{"compound": "WSeO₆", "space_group": "#51", "method": "DFT (r2SCAN)", "remark": "doubtful: it includes the strain energy of another functional's geometry", "energy of formation [eV/atom]": -1.07}
{"compound": "GdIn₃", "space_group": "#221", "method": "CHGNet 0.3.0 (machine-learned potential)", "shear modulus (Hill average) [GPa]": 6.83, "Young's modulus (Hill average) [GPa]": 19.70, "elastic constant C11 [GPa]": 63.42, "elastic constant C12 [GPa]": 54.35, "elastic constant C44 [GPa]": 8.98, "Poisson's ratio (Hill average)": 0.443}
{"compound": "MoSSe", "system": "free-standing 2D crystal, +1.5% in-plane uniaxial strain perpendicular to the shortest lattice vector", "method": "DFT (PBE)", "hole mass (harmonic mean over directions) [m_e]": 3.625, "energy relative to the unstrained cell [meV/atom]": 2.292, "uniaxial stress, positive in tension [N/m]": 1.635}
{"compound": "CuInW₂O₈", "space_group": "#15", "system": "(001) in-plane biaxial strain of -1%", "method": "PET-OMAD-S (machine-learned potential)", "volume [Å³/atom]": 11.4, "observed": "unstrained CuInW2O8 (C2/c): volume = 11.68 Å³/atom (diffraction)"}
{"compound": "LaCu₂InO₄", "space_group": "#12", "system": "(001) in-plane biaxial strain of -1%", "method": "SevenNet-0 (machine-learned potential)", "energy relative to the unstrained cell [meV/atom]": 1.252, "mean in-plane stress, positive in tension [GPa]": -1.229}
{"compound": "half-Heusler YNiSb", "method": "GW (G0W0@PBE)", "calculated smallest direct gap [eV]": 1.605}
{"compound": "Er", "space_group": "P63/mmc", "method": "DFT (r2SCAN)", "remark": "not the ground state", "net moment [μB/atom]": 3.50, "observed": "saturation moment per atom = 9.1 μB (low-temperature saturation magnetization)"}
{"compound": "Zn3TeO6", "space_group": "R3", "system": "-2.4% biaxial strain in the (0001) plane", "method": "DFT (PBEsol)", "remark": "doubtful", "energy relative to the unstrained cell [meV/atom]": 13.98}
{"compound": "Sn3WO8", "space_group": "P2", "method": "DFT (PBE)", "energy of formation [eV/atom]": -1.66}
{"compound": "Ti₆PtPd", "space_group": "#123", "method": "DFT (r2SCAN)", "remark": "doubtful: it includes the strain energy of another functional's geometry", "energy of formation [eV/atom]": -0.38}
{"compound": "C54 TiSi2", "space_group": "Fddd", "method": "vdW-DF-C09", "density of states within about 0.2 eV of the Fermi level [states/eV per atom]": 0.368}
{"compound": "Mg₃In₂N₄", "space_group": "#15", "method": "PET-OMat-S (machine-learned potential)", "volume [Å³/atom]": 13.9}